Simulation summary

formula, space group, system, theory, remark, result, lab value
Au1 Cu1 Na2 Te2, "P-6m2, No. 187", -, GGA-PBEsol, -, K0 36 GPa, -
hexagonal boron nitride, -, +0.5% uniaxial deformation along [11-20], HSE06 hybrid DFT, -, theoretical smallest direct gap 5.940 eV, "BN (hexagonal (h-BN), P63/mmc): smallest direct gap 6.45 eV (film, doped, 300 K, photocurrent excitation spectroscopy)"
ZnCd2C3N6, C2/m, -1% biaxial strain in the (010) plane, HSE06 hybrid DFT, -, theoretical E_gap 3.55 eV, -
Ag1 As3, "R-3m, No. 166", -, r²SCAN+D3(BJ)-ATM, -, E_form 0.18 eV atom⁻¹, -
Cd1 Hg3 Mg1 S5, "R3m, No. 160", ε_biax = -3% in the (10-10) plane, HSE06 hybrid DFT, -, theoretical E_gap 1.05 eV, -
antimony telluride, "Cm, No. 8", -, r²SCAN+D3(BJ), -, volume per atom 33.1 Å3/atom, "Sb2Te3 (R-3m): volume 31.97 Å³/atom (302 K, diffraction)"
AgInSnTe3Se, P1, -, r2SCAN meta-GGA, -, E_form -0.34 eV atom⁻¹, -
Ni1 Si1 Ti1, "C2/m, No. 12", -, HSE03, -, volume per atom 13.1 Å3/atom, Ni1 Si1 Ti1 (Pnma): volume 13.19 Å³/atom (diffraction)
BaScAgS2Se, Cmcm, at 1 GPa, r2SCAN meta-GGA, -, theoretical smallest direct gap 1.504 eV, -
TiMnRhPb, F-43m, -, SCAN, -, density of states within about 0.2 eV of the Fermi energy 0.109 states/eV per atom, -
MgZr3, Cmcm, -, GAM, -, E_form 0.08 eV atom⁻¹, -
Ir2 Pt1 Ti3, "P4/mmm, No. 123", ε_biax = -1.2% in the (001) plane, GGA-PBEsol, -, lowest optical-branch frequency at the BZ center (negative for an imaginary mode) 67.18 cm⁻¹, -
Mg1 N1 Sc1 Y2, "P4/mmm, No. 123", -, TM, -, volume per atom 21.4 Å3/atom, -
Hf1 La1 Na1 O6 Sn1, "R3, No. 146", -, SCAN+rVV10, -, volume per atom 12.8 Å3/atom, -
zinc-blende CdS, F-43m, -2% uniaxial strain along [001], Stillinger-Weber (force field), -, volume per atom 24.6 Å3/atom, unstrained CdS (F-43m): volume 24.81 Å³/atom (diffraction)
Ba1 Cd2 S3, "Immm, No. 71", -, HSE06 hybrid DFT, without LO-TO splitting, highest-frequency Γ mode without LO–TO splitting 260 cm⁻¹, -